DFT-r2SCAN predicts that Fe₅Ga₃ (Cmmm) has an elongation of the Wulff shape of 1.061, a flatness of the Wulff construction of 1.02, an area fraction of the dominant facet family in the Wulff shape of 61 %, a mean specific surface energy of the Wulff polyhedron of 1.59 J m⁻², a nanoparticle formation energy (size 5 nm) of 0.070 eV atom⁻¹ and a sphericity (Wulff construction) of 0.93. DFT-r2SCAN predicts that Ga2Si2O7 (P21/c) (element: Si) has an average screening contribution to the Si 2p3/2 shift of 2.31 eV. RPA on RPBE's orbitals, for r2SCAN's lowest face predicts that fluorite-type RhH₂ has a surface energy γ (RPA) of 1.03 J m⁻². r2SCAN+U ΔSCF, scaled to measurement predicts that Ba₆Y₂Ga₄O₁₅ (P2/c) has an est. first 4f-to-5d transition energy of Ce(III) in absorption of 2.97 eV. HSE06, as a correction to r2SCAN+rVV10 gives a (110) slab of chalcopyrite BeSnAs₂ an ionization energy I from DFT-HSE06 of 5.21 eV and a HSE06 electron affinity of the most stable surface of 3.95 eV. DFT-HSE06 gives Ba₁₆MoGe₁₆Si₁₅ (R3) a calculated band gap of 0.56 eV. DFT-r2SCAN predicts that Ag₁₆Mg₇Ga₈SnF₅₆ (C2/m) has a calculated band gap of 1.78 eV. DFT-r2SCAN gives melilite-type Ba₂CoSi₂O₇ an average volume per atom of 15.3 Å³ per atom. In experiments on Ba2CoSi2O7 (P-421m), the volume is 14.85 Å³/atom (293 K, diffraction). r2SCAN+rVV10, without spin-orbit coupling, over all directions gives Sn2P2Se6 (P21/c) an effective mass of electrons of 0.58 m_0. r2SCAN+rVV10 gives a (100) slab of Au₂TlBi₂ (C2/m) a γ_surf of 0.56 J m⁻². DFT-r2SCAN predicts that a (110) slab of half-Heusler ZrRhSb has an IP of 4.09 eV. DFT-r2SCAN gives a (211) slab of V₆SiSb (Pm3̄) a vacuum work function of 4.00 eV. DFT-r2SCAN gives NaAg₅In (I4̄m2) a formation energy per atom of -0.06 eV atom⁻¹. DFT-r2SCAN gives Ba₆PtTi₅O₁₈ (P3m1) an average volume per atom of 13.4 Å³ per atom. DFT-r2SCAN gives Hf₃PbC₂ (P6₃/mmc) a formation energy per atom of -0.88 eV atom⁻¹. r2SCAN+rVV10 gives a (210) slab of Cs₂RuO₄ (Pnma) a γ_surf of 0.35 J m⁻². DFT-r2SCAN gives Zr₅Ga₃C (P6₃/mcm) an average volume per atom of 18.3 Å³ per atom. r2SCAN+rVV10 gives a (116) slab of In₂AlSb₃ (I4̄m2) a γ_surf of 0.61 J m⁻². a fit to the RPA's screening (on r2SCAN's bands) gives MgAl₂GeN₄ (I4̄2m) a screening parameter of 1.39 Å⁻¹. r2SCAN+rVV10 predicts that Nb₃MoSe₈ (Pm) has a magnetic moment per atom of 0.00 μ_B/atom. DFT-r2SCAN gives a (101̄0) slab of La₅Si₃O₁₃ (P6₃/m) a γ_surf of 0.53 J m⁻². DFT-PBEsol gives the (001) surface of Ti4Zn2O (C2/m) a γ_surf of 1.89 J m⁻². r2SCAN+rVV10 predicts that K₂Ga₄O₇ (C2/c) has an average volume per atom of 15.1 Å³ per atom. r2SCAN+rVV10 gives the (101) surface of Th2Al (I4/mcm) a γ_surf of 1.49 J m⁻². DFT-r2SCAN gives the (001) surface of NaDyO2 (C2/c) (remark: 4f levels left out) an IP of 4.40 eV. r2SCAN+rVV10 gives a (110) slab of zinc-blende GaBi a vacuum work function of 4.16 eV. DFT-r2SCAN gives Sm₂Ta₃O₈S₂ (Pbam) a shear modulus of 74 GPa and a Young's modulus of 192 GPa. DFT-r2SCAN gives NaGeTaO5 (C2/c) a formation energy per atom of -2.50 eV atom⁻¹. DFT-r2SCAN gives Na₂Zn₃ (Immm) a B0 of 32 GPa. r2SCAN+rVV10 gives Ac₃In₁₁ (Immm) a shear modulus of 25 GPa and a Young's modulus of 65 GPa. DFT-r2SCAN predicts that Mg2Mn2Ta2O9 (P-3c1) has a magnetic moment per atom of 0.00 μ_B/atom. r2SCAN+rVV10 gives Sn₁₅TaTe₁₆ (R3m) a formation energy per atom of -0.21 eV atom⁻¹.